Computed values

* tetragonal PdAg3 (#139): HISS (remark: doubtful) Fermi-surface average of v_F 13.70 10⁵ m/s
* NbTa2Mo (F-43m), on the lattice of NbW2Mo: r2SCAN (remark: doubtful) Fermi-surface average of v_F 6.487 10⁵ m/s
* RhPtZnCd (Pmmm): r2SCAN (remark: doubtful) Fermi-surface average of v_F 6.844 10⁵ m/s
* orthorhombic TiIn (#51): r2SCAN Fermi-surface average of v_F 2.547 10⁵ m/s, modulus of rigidity (Hill average) 49.49 GPa, modulus of elasticity (Hill average) 127.8 GPa, VRH Poisson's ratio 0.291, longitudinal sound speed in the polycrystalline material 4.879 km s⁻¹, aggregate shear-wave velocity V_S 2.650 km s⁻¹
* Hf2RhNi (P4/mmm): PBEsol (remark: doubtful) Fermi-surface average of v_F 4.065 10⁵ m/s
* tetragonal Ca2AgIn (#123): LAK (remark: doubtful) Fermi-surface average of v_F 5.509 10⁵ m/s
* L12 Ni3Ge, (111) plane strained biaxially by -1.5%: LDA Fermi-surface average of v_F 1.528 10⁵ m/s, E(ε) − E(0) 6.962 meV/atom, mean in-plane stress (negative in compression) -7.768 GPa
* tetragonal ordered Ta0.5Nb0.5Pd (#123): AM05 (remark: doubtful) Fermi-surface average of v_F 4.846 10⁵ m/s
* Mn2AlGe (I4mm): AM05 Fermi-surface average of v_F 2.039 10⁵ m/s
* L12 CrPt3 (Pm-3m), -0.75% biaxial strain in the (001) plane: WC (remark: doubtful) Fermi-surface average of v_F 2.910 10⁵ m/s
* beta-ZrSi (#63), -1.2% [010] uniaxial strain: HSE06 (remark: doubtful) Fermi-surface average of v_F 5.577 10⁵ m/s
* tetragonal Ni2AuIn (#123): vdW-DF3-opt2 (remark: doubtful) Fermi-surface average of v_F 3.989 10⁵ m/s
* orthorhombic Ni2AuZn (#65): r2SCAN (remark: doubtful) Fermi-surface average of v_F 3.404 10⁵ m/s
* orthorhombic NiAl3 (#47): PBEsol (remark: doubtful) Fermi-surface average of v_F 7.398 10⁵ m/s
* orthorhombic YGa (#63): LDA (remark: doubtful) Fermi-surface average of v_F 2.603 10⁵ m/s
* cubic V (#229), -0.75% [111] uniaxial strain: BLYP Fermi-surface average of v_F 3.729 10⁵ m/s, direction-averaged ω_p 7.936 eV, bare in-plane plasma frequency ω_p,ab 7.926 eV, c-axis unscreened plasma energy 7.956 eV, direction-averaged ρλ 3.529 10⁻¹⁶ Ω m², ρλ perpendicular to the c-axis 3.530 10⁻¹⁶ Ω m² [experiment: unstrained V (Im-3m): plasma energy 5.29 eV (from infrared Drude fit, optical), plasma energy 5.2 eV, plasma energy 4.9 eV (295 K, Drude fit)]